First-principles data

LDA run on YMg2Sr (space group Fm-3m) finished: mean atomic volume = 29.1 Å^3/atom
PBEsol run on Zn3MgS2SeTe (space group Pm) finished: mean atomic volume = 22.9 Å^3/atom
PBEsol run on Cs2PdF6 (space group P-3m1), at 5 GPa finished: mean atomic volume = 15.9 Å^3/atom; vs measured: Cs2PdF6 (Fm-3m) at ambient pressure: volume = 20.25 Å³/atom (diffraction)
r2SCAN run on ZnK3F6 (space group P-1), -1.5% biaxial strain in the (001) plane finished: mean atomic volume = 16.1 Å^3/atom
HSE06 run on LiH2N (space group Cm) finished: mean atomic volume = 8.2 Å^3/atom; vs measured: LiH2N (I-4): volume = 8.15 Å³/atom (diffraction)
rVV10 run on OsOCl2 (space group Immm) finished: mean atomic volume = 18.7 Å^3/atom
vdW-DF run on yuanjiangite (SnAu) finished: mean atomic volume = 26.2 Å^3/atom; vs measured: volume = 22.35 Å³/atom (diffraction)
LDA run on Ba2Cs2AsSb (space group P4mm), at 2 GPa finished: mean atomic volume = 40.1 Å^3/atom
mBEEF run on Cd4SSeTe2 (space group Amm2) finished: mean atomic volume = 31.4 Å^3/atom
rigid-ion Morse (force field) run on MgZn3O4 (space group P-43m) finished: mean atomic volume = 11.8 Å^3/atom
MACE-MPA-0 (machine-learned potential) run on Mo8Ta (space group I4/mmm) finished: mean atomic volume = 16.0 Å^3/atom
HISS run on layered NbLiO2 finished: mean atomic volume = 9.4 Å^3/atom; vs measured: volume = 9.66 Å³/atom (diffraction)
PET-MAD-S 1.6 (machine-learned potential) run on ZnS (space group P3m1), -1% biaxial strain in the (10-10) plane finished: mean atomic volume = 19.4 Å^3/atom; vs measured: unstrained ZnS (4-layer polytype, P63mc): volume = 19.81 Å³/atom (diffraction)
PET-OMat-S (machine-learned potential) run on MoNaCl6 (space group R-3) finished: mean atomic volume = 27.5 Å^3/atom
HSE06 run on Al3In3P2Sb4 (space group P3m1), at 3 GPa finished: mean atomic volume = 27.6 Å^3/atom
HSE06 run on Cd5MgTe6 (space group Pm) finished: mean atomic volume = 35.1 Å^3/atom
TM run on In4N2PAs (space group Pmm2) finished: mean atomic volume = 20.6 Å^3/atom
MACE-MPA-0+D3(BJ) (machine-learned potential) run on In3AsS3 (space group Cm), +1.5% uniaxial strain along [001] finished: mean atomic volume = 27.6 Å^3/atom
PET-OMAD-S (machine-learned potential) run on Hg2CdTe3 (space group P3m1) finished: mean atomic volume = 34.5 Å^3/atom
HSEsol+SOC run on Ta2CB (space group P-3m1) finished: mean atomic volume = 12.1 Å^3/atom
HSE06 run on InCu2Ba (space group R-3m) finished: mean atomic volume = 25.8 Å^3/atom
r2SCAN run on CuRuHfSi2 (space group I-4m2) finished: mean atomic volume = 14.5 Å^3/atom
r2SCAN run on Ga2RbKTe4 (space group I422) finished: mean atomic volume = 33.7 Å^3/atom
r2SCAN run on RhLiS2 (space group R-3m) finished: mean atomic volume = 15.8 Å^3/atom
EAM (force field) run on AgPtW (space group P4/nmm), -2.4% biaxial strain in the (001) plane finished: mean atomic volume = 16.2 Å^3/atom
LAK run on Mo3TiTa (space group I4mm) finished: mean atomic volume = 16.8 Å^3/atom
MACE-MPA-0 (machine-learned potential) run on AlAuLa (space group C2/m) finished: mean atomic volume = 25.2 Å^3/atom
PBEsol+D3(BJ) run on AlIn2Sb3 (space group P3m1) finished: mean atomic volume = 32.1 Å^3/atom
N12 run on Zn6Pd3Ti2Zr (space group Imm2) finished: mean atomic volume = 15.0 Å^3/atom
PBEsol run on PtNi2Al3 (space group P4/mmm) finished: mean atomic volume = 12.6 Å^3/atom
MACE-MPA-0 (machine-learned potential) run on In3Ti4 (space group P6/mmm) finished: mean atomic volume = 19.4 Å^3/atom
r2SCAN run on Al3GaSb2Bi2 (space group Fmm2) finished: mean atomic volume = 30.7 Å^3/atom